compound	symmetry	functional	volume [Å³ per atom]	observed
SrCN2	Pnma	r2SCAN+rVV10	16.7	SrCN2 (R-3m): volume = 17.12 Å³/atom (293 K, diffraction)
ZnIn₂SnN₄	#82	r2SCAN+rVV10	14.4	-
K₈Sr₄Hg₄BiSb₃As₄	#6	r2SCAN+rVV10	30.8	-
ZnVN₂	#122	DFT (r2SCAN)	11.4	-
LaTiN2	P4/nmm	DFT (r2SCAN)	14.4	-
TiMoRuTe	#129	DFT (r2SCAN)	15.9	-
hexagonal perovskite RbMgH₃	#194	DFT (r2SCAN)	14.3	-
In₂Se₃	#8	r2SCAN+rVV10	26.0	In2Se3 (R-3m): volume = 27.85 Å³/atom (diffraction)
KCaI₃	#161	DFT (r2SCAN)	44.1	-
K4Zn7Sn6Sb10	P-4	hybrid DFT (HSE06)	30.9	-
BiIn3Te4	I4/mmm	r2SCAN+rVV10	31.0	-
WSeS	Pm	r2SCAN+rVV10	19.8	-
ordered Cd₀.₅Zn₀.₅O	#156	DFT (r2SCAN)	13.9	-
(NO)(B₂F₇)	#4	r2SCAN+rVV10	12.3	-
Ta2Pb2CS2	R-3m	rev-vdW-DF2	20.2	-
Si₂C	#138	DFT (r2SCAN)	14.0	-
Ti₃Ta₃C₄N₂	#164	DFT (r2SCAN)	10.4	-
ordered Mg₀.₅Zn₀.₅O	#156	DFT-PBEsol	11.8	-
Ta₄WGa₃C	#182	DFT (r2SCAN)	14.8	-
Sc₄FeRu₄Rh	#83	DFT (r2SCAN)	15.7	-
SiP₃H	#146	DFT (r2SCAN)	17.7	-
ordered Zr₀.₅Ti₀.₅Ta₂O₄N₂	#2	r2SCANh	10.6	-
Mg₂IrTcO₆	#2	DFT (r2SCAN)	10.5	-
Sc₂ZrCdB₄	#187	DFT (r2SCAN)	13.3	-